Computed values

* In2GaAlS6 [P-6m2, hexagonal], under an applied pressure of 1 GPa: HSE06@PBE computed minimum direct band gap 1.288 eV
* orthorhombic perovskite MgTiO3 [Pnma]: DFT (LDA) volume per atom 9.5 Å³/atom; vs lab value: MgTiO3 (R-3): volume = 10.26 Å³/atom (diffraction)
* Bi2Te3, two-dimensional structure, isotropic in-plane strain of +1%: PW91 electron affinity 4.60 eV
* SnTiI8 [P2, monoclinic]: PET-OMAD-S+D3(BJ) (machine-learned potential) modulus of rigidity (Hill average) 9.83 GPa, isotropic Young's modulus in the Voigt–Reuss–Hill (VRH) scheme 25.13 GPa
* CdAl2CSi [P3m1, trigonal], under an applied pressure of 3 GPa: DFT-r2SCAN (remark: doubtful) DOS within ~0.2 eV of EF 0.300 states/eV per atom
* Cr2SO9 [Cmmm, orthorhombic]: SevenNet-0 (machine-learned potential) modulus of rigidity (Hill average) 86.34 GPa, isotropic Young's modulus in the Voigt–Reuss–Hill (VRH) scheme 207.9 GPa, VRH Poisson's ratio 0.204, polycrystalline longitudinal elastic wave velocity vl 8.450 km s⁻¹, S-wave velocity of the polycrystalline material 5.154 km s⁻¹, ΘD (elastic) 741.8 K
* LiLa2RuO6 [P21/c], -2.25% biaxial strain in the (010) plane, other dimensions held: HSE06@PBE max. atomic spin moment ms 1.898 μ_B; vs lab value: unstrained LiLa2RuO6 (P21/c): ordered moment = 2.2 μB (powder, for Ru, neutron diffraction)
* Ba2SiMnS6 [P-3m1, trigonal]: AM05 magnetic moment 0.30 Bohr magnetons per atom
* orthorhombic CaMnO3, AFM, alternating (110) planes: mBJ max. atomic spin moment ms 2.475 μ_B; vs lab value: CaMnO3 (perovskite, Pnma): ordered moment = 2.7 μB (for Mn, 97% of Mn as Mn4+)
* IrCo2Ni [Pmm2, orthorhombic]: r2SCAN+rVV10 DOS within ~0.2 eV of EF 0.819 states/eV per atom, average vF 3.164 10⁵ m/s, spin polarisation of the electronic states near the Fermi level -36.05 %, max. atomic spin moment ms 2.033 μ_B
* Ta2HfN3 [P-6m2, hexagonal]: PET-OMat-S (machine-learned potential) (remark: without LO-TO splitting) highest phonon wavenumber at q = 0 (without LO–TO splitting) 463 cm^-1
* TaW2N3 [Amm2, orthorhombic]: DFT-PBEsol a 2.874 angstrom, unit-cell parameter b 2.873 angstrom, c 14.93 angstrom, crystal density 15.91 g/cm^3, average nearest-neighbor distance ⟨dNN⟩ 2.190 angstrom, shortest Ta nearest-neighbour distance 2.200 angstrom
* Mo4S4SeTe3 [P3m1, trigonal], biaxially strained by +1% in the (0001) plane: rev-vdW-DF2 volume per atom 21.1 Å³/atom
* HfSSe, two-dimensional structure: HSE03 computed band gap 1.25 eV
* RuFe2Pt [P4/mmm, tetragonal], +1% (001) biaxial strain, out-of-plane dimension fixed: optB88-vdW DOS within ~0.4 eV of EF 1.059 states/eV per atom, max. atomic spin moment ms 2.536 μ_B
* GeSe, sheet, +3% biaxial strain in its plane: DFT (LDA) energy relative to the unstrained structure 14.62 meV atom⁻¹, average in-plane stress σ2D (+ tensile, − compressive) 1.833 N/m